Simulation summary

At the DFT-r2SCAN level, Co (Fm-3m) shows a near-Fermi-level density of states (DOS, window half-width ≈ 0.2 eV) of 0.649 states/eV per atom, a Fermi velocity averaged over the Fermi surface of 5.553 10⁵ m/s, a spin polarization around the Fermi energy of -61.62 % and a largest atomic spin magnetic moment of 1.974 Bohr magnetons. When Co (cubic close-packed (fcc), nanocrystalline, Fm-3m) is measured, the ordered moment is 1.8 μB (film, 21.6 nm, for Co, 300 K, SQUID magnetometry).
At the rev-vdW-DF2 level, SrZrSb2 (R-3m) (on the lattice of SrZrBi2) shows a near-Fermi-level density of states (DOS, window half-width ≈ 0.2 eV) of 0.248 states/eV per atom and a Fermi velocity averaged over the Fermi surface of 5.527 10⁵ m/s.
According to MS2, beta-SrSi2 has a near-Fermi-level density of states (DOS, window half-width ≈ 0.2 eV) of 0.281 states/eV per atom.
At the PBE+D3(BJ) level, 2H-NbSe2 (P63/mmc) shows a near-Fermi-level density of states (DOS, window half-width ≈ 0.2 eV) of 0.858 states/eV per atom.
At the DFT-PBE level, TaNb3As2N2 (Pmm2, No. 25) shows a near-Fermi-level density of states (DOS, window half-width ≈ 0.2 eV) of 0.197 states/eV per atom.
According to DFT-PBE, ZrTaSi2 (P21/m, No. 11) (-2.4% uniaxial strain along [001]) has a near-Fermi-level density of states (DOS, window half-width ≈ 0.2 eV) of 0.456 states/eV per atom, a strain energy per atom of 5.500 meV/atom and an applied uniaxial stress (σ > 0 for tension) of -4.571 GPa.
At the DFT-r2SCAN level, RuMoN2 (P3m1, No. 156) shows a near-Fermi-level density of states (DOS, window half-width ≈ 0.2 eV) of 0.647 states/eV per atom and a Fermi velocity averaged over the Fermi surface of 2.264 10⁵ m/s.
At the revPBE level, Ti4Al2CN (P-3m1, No. 164) (-1.2% biaxial strain in the (10-10) plane) shows a near-Fermi-level density of states (DOS, window half-width ≈ 0.2 eV) of 0.442 states/eV per atom.